Calculated properties

HSE06 hybrid DFT gives BaCu3NbO5 in P2221 a calculated bandgap energy of 2.28 eV.

HSE06 hybrid DFT gives Li12AgTi5Si6O29 in P4mm, #99 a calculated bandgap energy of 2.18 eV.

r2SCANh predicts that Ba5TeS4 in R-3m has a calculated bandgap energy of 2.32 eV.

r2SCAN+rVV10 predicts that TiMn3RuP4 in Cmcm has a calculated bandgap energy of 0.00 eV.

r2SCAN meta-GGA predicts that the gallium ruthenium oxide GaRuO3 in P21/c, #14 has a calculated bandgap energy of 0.14 eV.

HSE06 hybrid DFT predicts that ordered CdTe0.25Se0.25S0.5 in I-42m, #121 has a calculated bandgap energy of 1.59 eV.

r2SCAN meta-GGA gives the Mg-Pt-Sn compound MgPtSn2 in Cmce, #64 a calculated bandgap energy of 0.00 eV.

HSE06 hybrid DFT predicts that Na3RuO4 in P2/c has a calculated bandgap energy of 2.86 eV.

HSE06 hybrid DFT gives the potassium sodium molybdenum oxide KNaMoO4 in P3m1, #156 a calculated bandgap energy of 6.17 eV.

r2SCAN meta-GGA predicts that Zn3GeO5 in P21, #4 (nonmagnetic calculation) has a calculated bandgap energy of 2.09 eV.

HSE06 hybrid DFT predicts that Be4BP in I-4 has a calculated bandgap energy of 0.00 eV.

r2SCAN meta-GGA predicts that the gold iridium oxide AuIrO4 in P42/m, #84 has a calculated bandgap energy of 0.00 eV.

r2SCAN meta-GGA predicts that Li2CuF6 in P42/mnm has a calculated bandgap energy of 0.47 eV.

r2SCAN meta-GGA gives the manganese rhodium germanide Mn2RhGe in P4/mmm, #123 a calculated bandgap energy of 0.00 eV.

r2SCAN meta-GGA predicts that SrSc2SiO6 in C2/c, #15 has a calculated bandgap energy of 4.63 eV.

r2SCAN meta-GGA gives the aluminum titanium tantalum nitride AlTiTaN4 in P2/m, #10 a calculated bandgap energy of 0.05 eV.

r2SCAN meta-GGA predicts that the gadolinium zinc oxide GdZn3O4 in P-1, #2 has a calculated bandgap energy of 2.16 eV.

r2SCAN meta-GGA predicts that the magnesium iron vanadium oxide Mg3Fe13V8O32 in C2/m, #12 has a calculated bandgap energy of 0.20 eV.

r2SCAN+U predicts that the manganese aluminum fluoride MnAlF7 in Pmmn, #59 has a calculated bandgap energy of 2.44 eV.

r2SCAN+rVV10 gives the platinum indium telluride Pt2In2Te5 in P3m1, #156 a calculated bandgap energy of 0.00 eV.

r2SCAN meta-GGA predicts that the yttrium vanadium oxide YVO4 in P4/nbm, #125 has a calculated bandgap energy of 2.63 eV. In experiments on YVO4 (zircon, I41/amd), the band gap is 3.8 eV (single crystal, optical absorption and reflectance).

r2SCAN+U predicts that the zinc iron indium oxide ZnFeInO4 in P21/c, #14 has a calculated bandgap energy of 2.06 eV.

r2SCAN+rVV10 predicts that the Ta-V-Bi compound Ta2VBi in P4/mmm, #123 has a calculated bandgap energy of 0.00 eV.

r2SCAN meta-GGA gives beta-V2N in P-31m a calculated bandgap energy of 0.00 eV.

HSE06 hybrid DFT predicts that the thorium silicide ThSi in Fm-3m, #225 has a calculated bandgap energy of 0.00 eV.

HSE06 hybrid DFT gives diopside-type CaMgGe2O6 a calculated bandgap energy of 5.17 eV.

r2SCAN+rVV10 predicts that BeAlAsTe in P3m1, #156 has a calculated bandgap energy of 2.14 eV.

DD-RSH-CAM with spin-orbit coupling gives Ba2Sr3(BO3)3Cl in C2221 a calculated bandgap energy of 7.68 eV.

HSE06 hybrid DFT gives Y2BC2H in Pnma, #62 a calculated bandgap energy of 0.69 eV.

HSE06 hybrid DFT predicts that Bi6IrO12 in P-1 has a calculated bandgap energy of 1.44 eV.

r2SCAN meta-GGA predicts that the copper gallium oxide CuGa5O8 in P21/m, #11 (nonmagnetic calculation) has a calculated bandgap energy of 1.54 eV.

r2SCAN+rVV10 gives Na4AlNH4 in R3m, #160 a calculated bandgap energy of 3.82 eV.